{"compound": "In₂GeO", "space_group": "Fdd2, no. 43", "method": "GGA-PBEsol", "remark": "doubtful: the average over energy may be far from the value at the Fermi level itself, and can even change the other way", "density of states within about 0.4 eV of the Fermi energy [states/eV per atom]": 0.149}
{"compound": "KCo₂Se₂", "space_group": "I4/mmm, no. 139", "method": "HSE12s", "density of states within about 0.4 eV of the Fermi energy [states/eV per atom]": 0.154, "spin polarization near the Fermi level [%]": -100, "maximum local spin moment [μ_B]": 2.436, "observed": "ordered moment = 0.72 μB (single crystal, for Co, SQUID-VSM magnetisation)"}
{"compound": "Sc₂AuAl₃", "space_group": "R3̄m, no. 166", "method": "r2SCAN+SOC", "density of states within about 0.4 eV of the Fermi energy [states/eV per atom]": 0.659}
{"compound": "Ta₃W₂Mo", "space_group": "P3m1, no. 156", "system": "vanadium incorporated on the molybdenum sublattice, site fraction 1/6", "method": "MS-B86bl", "density of states within about 0.4 eV of the Fermi energy [states/eV per atom]": 0.781}
{"compound": "Mn3GeSn2", "space_group": "P6/mmm", "system": "Sb substituting for Sn, 1 in 12", "method": "GGA-PBEsol", "density of states within about 0.4 eV of the Fermi energy [states/eV per atom]": 0.699, "spin polarization near the Fermi level [%]": -0.67, "total magnetization of the cell [μ_B]": 38.29, "maximum local spin moment [μ_B]": 2.274}
{"compound": "Mg2HfIn", "space_group": "P4/mmm", "system": "Nb substituting for Hf, 1 in 8", "method": "HSE12s", "density of states within about 0.4 eV of the Fermi energy [states/eV per atom]": 0.358}
{"compound": "In4SSe2Te3", "space_group": "Cm", "system": "Br substituting for Te (site 1 of 3), 1 in 9", "method": "rVV10", "density of states within about 0.4 eV of the Fermi energy [states/eV per atom]": 0.215}
{"compound": "Hf₂PtAl₂", "space_group": "P4/mbm, no. 127", "method": "HSE06 hybrid DFT", "density of states within about 0.4 eV of the Fermi energy [states/eV per atom]": 0.261}
{"compound": "SrHf₂N₃", "space_group": "Immm, no. 71", "system": "neutral strontium vacancy (VSr), calculated in a cell of 30 atoms", "method": "rev-vdW-DF2", "density of states within about 0.4 eV of the Fermi energy [states/eV per atom]": 0.221}
{"compound": "alpha-Ta₂C", "space_group": "P3̄m1, no. 164", "method": "DFT-LDA", "density of states within about 0.4 eV of the Fermi energy [states/eV per atom]": 0.302}
{"compound": "HfPt2NiSi4", "space_group": "Pm", "system": "Ge substituting for Si (next to 2 Ni), 1 in 16", "method": "HSE06 hybrid DFT", "density of states within about 0.4 eV of the Fermi energy [states/eV per atom]": 0.254}
{"compound": "cubic perovskite BaNbO₃", "space_group": "Pm3̄m, no. 221", "system": "rhenium incorporated on the niobium sublattice (ReNb), site fraction 1/8", "method": "rVV10", "remark": "doubtful", "density of states within about 0.4 eV of the Fermi energy [states/eV per atom]": 0.260}
{"compound": "GeSi₆C", "space_group": "R3m, no. 160", "method": "DFT-LDA", "density of states within about 0.4 eV of the Fermi energy [states/eV per atom]": 0.071}
{"compound": "Ag8SbP2", "space_group": "C2/m", "method": "GGA-PBEsol", "density of states within about 0.4 eV of the Fermi energy [states/eV per atom]": 0.241}
{"compound": "Cu₅Si", "space_group": "P6̄2m, no. 189", "system": "neutral copper vacancy (VCu) (next to 9 Cu and 3 Si), calculated in a cell of 36 atoms", "method": "GGA-PBEsol", "density of states within about 0.4 eV of the Fermi energy [states/eV per atom]": 0.334}
{"compound": "BaRh₃Ge₂", "space_group": "Imma, no. 74", "method": "HISS", "density of states within about 0.4 eV of the Fermi energy [states/eV per atom]": 0.292}
{"compound": "Mo₈Ru", "space_group": "I4/mmm, no. 139", "method": "GGA-PBEsol", "density of states within about 0.4 eV of the Fermi energy [states/eV per atom]": 0.862}
{"compound": "CoAg₂Al₂", "space_group": "Fmmm, no. 69", "method": "WC", "density of states within about 0.4 eV of the Fermi energy [states/eV per atom]": 0.768, "spin polarization near the Fermi level [%]": -52.92, "maximum local spin moment [μ_B]": 1.729}
{"compound": "B2 PdCu", "space_group": "Pm-3m", "system": "Si substituting for Cu, 6.25% Si", "method": "HSE06 hybrid DFT", "density of states within about 0.4 eV of the Fermi energy [states/eV per atom]": 0.214}
{"compound": "Ca₂TaPt₃Ge₄", "space_group": "C222, no. 21", "system": "antimony incorporated on the germanium sublattice (SbGe) (site 3 of 3), site fraction 1/12", "method": "r2SCAN meta-GGA", "density of states within about 0.4 eV of the Fermi energy [states/eV per atom]": 0.392}
{"compound": "1T-PtSe₂", "space_group": "P3̄m1, no. 164", "system": "lead incorporated on the platinum sublattice (PbPt), site fraction 1/9", "method": "HSE06+D3(BJ)", "density of states within about 0.4 eV of the Fermi energy [states/eV per atom]": 0.042}
{"compound": "Ag₂HfP₂", "space_group": "C2/m, no. 12", "method": "AM05", "remark": "doubtful: the average over energy may be far from the value at the Fermi level itself, and can even change the other way", "density of states within about 0.4 eV of the Fermi energy [states/eV per atom]": 0.159}
{"compound": "La₇In", "space_group": "Fm3̄m, no. 225", "method": "HSE06 hybrid DFT", "density of states within about 0.4 eV of the Fermi energy [states/eV per atom]": 1.152}
{"compound": "La6BiAs3Te2", "space_group": "P-1", "system": "Lu substituting for La (next to 3 As, 2 Bi and 1 Te), 1 in 18", "method": "GGA-PBEsol", "density of states within about 0.4 eV of the Fermi energy [states/eV per atom]": 0.385}
{"compound": "CaSr₃Ni", "space_group": "Fmm2, no. 42", "method": "GGA-PBEsol", "density of states within about 0.4 eV of the Fermi energy [states/eV per atom]": 0.705}
{"compound": "La₃ZrSb₅", "space_group": "P6₃/mcm, no. 193", "method": "HSE06 hybrid DFT", "density of states within about 0.4 eV of the Fermi energy [states/eV per atom]": 0.277}
{"compound": "Ta₂WCN₂", "space_group": "P3m1, no. 156", "system": "neutral nitrogen vacancy (VN) (next to 6 Ta), calculated in a cell of 24 atoms", "method": "HISS", "density of states within about 0.4 eV of the Fermi energy [states/eV per atom]": 0.197}
{"compound": "TiPtS₄", "space_group": "P3̄m1, no. 164", "system": "indium incorporated on the titanium sublattice (InTi), site fraction 1/4", "method": "DFT-LDA", "density of states within about 0.4 eV of the Fermi energy [states/eV per atom]": 0.221}
{"compound": "Pt₃Cu₂Al₃", "space_group": "P4mm, no. 99", "method": "GGA-PBEsol", "density of states within about 0.4 eV of the Fermi energy [states/eV per atom]": 0.381}
{"compound": "D019 Ti₃In", "system": "vanadium incorporated on the titanium sublattice, site fraction 1/18", "method": "GGA-PBEsol", "density of states within about 0.4 eV of the Fermi energy [states/eV per atom]": 1.210}
{"compound": "In₅AlN₂As₄", "space_group": "P3m1, no. 156", "system": "neutral hydrogen in an interstitial position (Hᵢ), calculated in a cell of 36 atoms", "method": "r2SCAN meta-GGA", "density of states within about 0.4 eV of the Fermi energy [states/eV per atom]": 0.102}
{"compound": "Ag₂Cu₅Al₅", "space_group": "P3m1, no. 156", "system": "gallium incorporated on the aluminum sublattice (GaAl) (site 4 of 5), dopant: Ga, 20%", "method": "SG4", "density of states within about 0.4 eV of the Fermi energy [states/eV per atom]": 0.304}